Computed values

Calculations on the (1 0 0) face of ordered In0.25Ga0.25Al0.5P (I-42m) (8.4-Å-thick slab) with MACE-MPA-0 (machine-learned potential) yield a surface energy σ of 1.02 J/m2.

Calculations on Zn-site Si (12-fold site) in Zr3Zn3N (Fd-3m) (1-in-12 replacement) with vdW-DF yield a DOS near E_F (about ±0.4 eV) of 0.632 states/eV per atom.

Experimentally, NaMoF6 (Fm-3m) has a = 8.194 Å (powder X-ray diffraction). With DFT (r2SCAN), we obtain for NaMoF6 (Fm-3m) a length of lattice vector a of 8.272 Å, a volumetric mass density of 2.733 g/cc, a mean distance to the closest neighbouring atom of 1.935 Å and a min. internuclear distance of 1.891 Å.

With mBEEF, we obtain for Sn-site As in Ag2Sn (C2/m) (1-in-12 replacement) (remark: doubtful: it includes the strain energy of another functional's geometry) an energy of substitution of 0.29 eV.